When Te (space group #221) is calculated with PBE+D3(BJ), the mean density of states in a window of roughly ±0.2 eV centred on EF is 0.541 states/eV per atom and the mean Fermi speed is 16.19 10⁵ m/s.

We ran DFT (PBEsol) on a sheet of BO2N (-1% uniaxial strain in its plane, at right angles to a shortest lattice vector) and found that its E_strained − E_unstrained is 0.944 meV/atom and its σ2D (uniaxial, tensile positive) is -1.448 N/m.

We ran GW (G₀W₀@PBE) on 1T-HfS2 (space group P-3m1) (+2% uniaxial strain along [11-20], other dimensions held) and found that its calculated energy gap is 1.88 eV. Experiment gives unstrained HfS2 (CdI2-type layered hexagonal, P-3m1) a band gap of 2.01 eV (single crystal, 300 K, optical absorption).

When Mn₂TiMoO₇ (space group #8) is calculated with MACE-MPA-0 (machine-learned potential), the lowest ω_opt(Γ) (< 0 if imaginary) is 88.39 cm⁻¹.

When fluorite-type LuH₂ (+1% biaxial strain in the (111) plane, other dimensions held) is calculated with r2SCAN meta-GGA, the lowest ω_opt(Γ) (< 0 if imaginary) is 985.7 cm⁻¹.

We ran DFT-LDA on Co₂B (space group #140) (+2% biaxial strain in the (001) plane) and found that its unit cell dimension a is 4.967 Å, its lattice parameter c is 4.027 Å, its mass density is 8.602 g cm⁻³, its average distance from each atom to its closest neighbor is 2.080 Å, its minimum first-shell distance around Co is 2.114 Å and its maximum distance from Co to its first-shell neighbors is 2.629 Å. In experiments on unstrained Co2B (CuAl2 type, I4/mcm), a = 5.016, c = 4.22 Å (X-ray powder diffraction). In experiments on unstrained Co2B (I4/mcm), the density is 8100 kg/m³.

We ran DFT (PBE) on In₂GeSnO₇ (space group #8) and found that its volume per atom is 14.5 Å³/atom.

When WMoMnB₂ (space group #65) is calculated with DFT (PBEsol), the E_f is -0.49 eV per atom.

We ran PET-OMat-S (machine-learned potential) on Cd₇Pb (space group #123) and found that its stiffness matrix element C44 is 3.19 GPa, its ν (Hill average) is 0.450, its aggregate compressional wave velocity VP is 2.200 km/s, its vt (polycrystal) is 0.662 km/s and its ΘD (elastic) is 77.52 K.

We ran DFT-LDA on Ga₂AlAsSb₂ (space group #156) and found that its lowest ω_opt(Γ) (< 0 if imaginary) is 42.61 cm⁻¹.

When cubic perovskite CsCaF₃ is calculated with GW (G₀W₀@PBE), the calculated energy gap is 10.40 eV.

When TiMo (space group #65) is calculated with DFT (PBEsol), the volume per atom is 15.4 Å³/atom.